ZnLaSn (P4/nmm) by HSE06 (remark: doubtful: it includes the strain energy of another functional's geometry) => formation enthalpy -0.66 eV/atom
TaGe (I41/amd) by r2SCAN => formation enthalpy 0.05 eV/atom
K2LiAgThO4 (Cm) by PBEsol => formation enthalpy -2.03 eV/atom
CuTlSe2 (I-42d) by SevenNet-0 (machine-learned potential) => formation enthalpy -0.24 eV/atom; vs observed: formation enthalpy -97.91 kJ/mol (298 K, EMF with Cu4RbCl3I2 solid electrolyte)